According to r2SCAN+rVV10, NbNi<sub>3</sub> (Fmmm) has a volume of 11.9 Å³/atom. In experiments on NbNi3 (Pmmn), the volume is 12.32 Å³/atom (diffraction).
At the HSE06 level, BaMgCu<sub>2</sub>Si<sub>2</sub> (P-3m1) shows a computed E<sub>gap</sub> of 0.00 eV.
At the PET-OMAD-S (machine-learned potential) level, Hf5ZrAs8 (I-4) shows a VRH shear modulus G of 64.57 GPa, a Hill-averaged Young's modulus of 164.5 GPa, an ω<sub>max</sub>(Γ) of the simulation cell of 211.4 cm⁻¹, an E<sub>mix</sub> (ref. Hf<sub>3</sub>As<sub>4</sub> and Zr<sub>3</sub>As<sub>4</sub>, both I-43d) of 0.246 meV per atom, a ν<sub>H</sub> of 0.274 and a longitudinal wave velocity of the polycrystalline aggregate of 4.541 km s⁻¹.
According to PBEsol, TiFeB2 (Amm2) has a density of electronic states g(E) within roughly 0.2 eV on either side of the Fermi level of 0.481 states/eV per atom, a ⟨v<sub>F</sub>⟩ of 2.674 10⁵ m/s, a spin polarization P close to the Fermi level of 19.18 %, a VRH shear modulus G of 173.5 GPa, a Hill-averaged Young's modulus of 419.4 GPa and a largest single-site spin moment (m<sub>max</sub>) of 1.638 μ_B.